Calculated properties

AlCe3 (P63/mmc, no. 194) / RPBE / volume: 27.0 Å^3/atom; vs observed: volume = 29.27 Å³/atom (diffraction)
Ba2CuTeO6 (C2/m) / r2SCAN+D3 / volume: 14.0 Å^3/atom; vs observed: Ba2CuTeO6 (I4/m): volume = 13.50 Å³/atom (diffraction)
scheelite F4LiLu / LDA / volume: 10.8 Å^3/atom
C6Cr23 (Fm-3m, no. 225) / revPBE+D3 / volume: 9.8 Å^3/atom; vs observed: volume = 10.41 Å³/atom (diffraction)
Al2CuO4 (Fd-3m, no. 227) / optB88-vdW / volume: 9.6 Å^3/atom; vs observed: volume = 9.40 Å³/atom (diffraction)
RuSe2 (Pa-3) / HSE06+D3 / volume: 16.8 Å^3/atom; vs observed: volume = 17.41 Å³/atom (diffraction)
L21 GaHfNi2 / optB86b-vdW / volume: 13.8 Å^3/atom; vs observed: volume = 13.81 Å³/atom (diffraction)
GeLi2Zn (F-43m, no. 216) / RPBE / volume: 15.3 Å^3/atom; vs observed: volume = 14.28 Å³/atom (diffraction)